Calculated properties

At the PBEsol level, cubic Ir-Al compound IrAl3 (space group Pm-3m, no. 221) shows a volume of 14 Å³ per atom.
At the PBE level, monoclinic BaNCTeCl (space group P21/m, no. 11) ((100) plane strained biaxially by -2.4%) shows a calculated band gap of 2.5 eV.
According to PET-OMat-S (machine-learned potential), tetragonal Ti-Ag compound Ti2Ag (space group I4/mmm, no. 139) (at 1.5 GPa) has a volume of 17 Å³ per atom.
According to PBEsol, tetragonal La6ZnSiC2 (space group P4/mmm, no. 123) has a formation energy of -0.2 eV per atom.
According to PBEsol, hexagonal Li2NF (space group P-6m2, no. 187) (at 10 GPa) has a change in volume of -11.53 %.
At the MACE-MPA-0 (machine-learned potential) level, trigonal Cd2Zn2S3Se (space group P3m1, no. 156) ((0001) plane strained biaxially by +0.5%) (remark: without LO-TO splitting) shows a highest zone-center phonon frequency of 303 cm⁻¹.
At the revPBE+D3 level, monoclinic gallium aluminum nitride (GaAl2N3) (space group Cm, no. 8) (ordering with Cm symmetry, 50% of pairs unlike) shows a calculated band gap of 3.3 eV. In experiments on GaAl2N3 (alloy, P63mc), the band gap is 4.87 eV (film, optical transmittance and reflectance).
At the PBEsol level, monoclinic cadmium cobalt oxide (CdCo4O5) (space group Cm, no. 8) shows a formation energy of -0.7 eV per atom.
According to LDA, trigonal RuSe2 (ruthenium diselenide) (space group P-3m1, no. 164) has a bulk modulus of 80 GPa.
According to PBEsol, Cu3HgC (space group Pm-3m) (-2.4% biaxial strain in the (001) plane) has a density of states within about 0.2 eV of the Fermi level of 0.280 states/eV per atom.
At the PBE level, rhombohedral Li16Ta2N8O (space group R-3, no. 148) ((0001) plane strained biaxially by -0.75%) shows a lattice constant a of 5.935 Å, a lattice constant c of 25.64 Å, a density of 3.827 g/cm³, a mean distance to the nearest neighbour of 2.005 Å, a shortest distance from O to its first shell of neighbours of 1.988 Å and a longest distance from O to its first shell of neighbours of 2.028 Å.
At the LDA level, B2 TiFe ((001) plane strained biaxially by +2.4%) shows a mean Fermi velocity of 4.057 10⁵ m/s.
According to PBEsol, cubic rubidium dysprosium copper chloride (Rb2DyCuCl6) (space group Fm-3m, no. 225) has a largest spin moment on one atom of 4.661 μB.
According to PBE+D3(BJ), hexagonal ordered In0.5Ga0.5S (space group P63mc, no. 186) (constrained to the InGaSe2 lattice) (remark: without LO-TO splitting) has a highest zone-center phonon frequency of 290 cm⁻¹.
At the PBEsol level, tetragonal PdSe (palladium(II) selenide) (space group P42/m, no. 84) shows a lattice constant a of 6.715 Å, a lattice constant c of 6.916 Å, a density of 7.898 g/cm³, a mean distance to the nearest neighbour of 2.433 Å, a shortest distance from Se to its first shell of neighbours of 2.429 Å and a longest distance from Se to its first shell of neighbours of 2.454 Å. In the lab, it shows a = 6.727 Å (B34, PdS type) and a density of 7.8 g/cm³.
According to PBEsol, HgZnTe2 (space group P3m1) has a formation energy of -0.2 eV per atom.
According to PBEsol, KNCO (space group R3m) has a lowest optical phonon at the zone centre (negative if imaginary) of 115.9 cm⁻¹, a mean electronic relative permittivity of 2.078, a long-wavelength refractive index (mean over directions) of 1.442 and a birefringence (extraordinary less ordinary index) of 0.232.
According to PBE, hexagonal lanthanum platinum boride (LaPt2B) (space group P6222, no. 180) ((0001) plane strained biaxially by +1.5%) has a lattice constant a of 5.647 Å, a lattice constant c of 7.846 Å, a density of 12.41 g/cm³, a mean distance to the nearest neighbour of 2.387 Å, a shortest distance from La to its first shell of neighbours of 3.112 Å and a longest distance from La to its first shell of neighbours of 3.392 Å. In experiments on unstrained LaPt2B (P6222), a = 5.522, c = 7.898 Å (diffraction).
According to LDA, tetragonal La-Cu-Al compound LaCuAl3 (space group I4mm, no. 107) (constrained to the LaAuAl3 lattice) has a density of states within about 0.2 eV of the Fermi level of 0.309 states/eV per atom.
At the PBE level, orthorhombic CsPbF3 (cesium lead fluoride) (space group Amm2, no. 38) shows a formation energy of -2.5 eV per atom.
At the rev-vdW-DF2 level, trigonal niobium tungsten molybdenum sulfide (NbW2MoS8) (space group P3m1, no. 156) shows a volume of 18 Å³ per atom.
According to PBE+D3, trigonal ordered Mg0.5Zn0.5O (space group P3m1, no. 156) (ordering with P3m1 symmetry, 50% of pairs unlike) (remark: doubtful: it includes the strain energy of another functional's geometry) has an energy relative to the P3m1 order with 17% unlike pairs of -11.38 meV/atom.
At the rVV10 level, rhombohedral GeCr2SiTe6 (space group R3, no. 146) (+0.75% shear, axes [1-100] and [11-20]) shows a net magnetic moment of 0.6 μB per atom.
According to PBE, SiGe (space group P1) (at 2.5 GPa) has a longest distance from Ge to its first shell of neighbours of 2.499 Å and a change in volume of -3.380 %.